First-principles data

Q: What does r2SCAN meta-GGA give for Ti9Ta3Sn3C8Bi3 (Pm, monoclinic)?
A: The volume is 15.5 Å³ per atom.

Task: estimate the r2SCAN meta-GGA result for YOF (Pnma).
Answer: volume 12.3 Å³ per atom
As measured, YOF (R-3m) has a volume of 13.10 Å³/atom (diffraction).

Task: estimate the r²SCAN+D4 result for ZrTe2 (P-3c1).
Answer: volume 33.4 Å³ per atom

Q: What does r²SCAN+rVV10 give for MoSi7Se8S7Cl (P1, triclinic)?
A: The volume is 24.5 Å³ per atom.

Task: estimate the r²SCAN+rVV10 result for Cd2SbN3 (Cmc21, orthorhombic).
Answer: volume 15.6 Å³ per atom

Q: What does r2SCAN meta-GGA give for Fe6Ga5 (C2/m, monoclinic)?
A: The volume is 13.2 Å³ per atom.

Q: What does r2SCAN meta-GGA give for Na2W4O13 (P-1)?
A: The volume is 13.8 Å³ per atom.

Task: estimate the r2SCAN meta-GGA result for Ga2(NH2)F5 (C2).
Answer: volume 9.8 Å³ per atom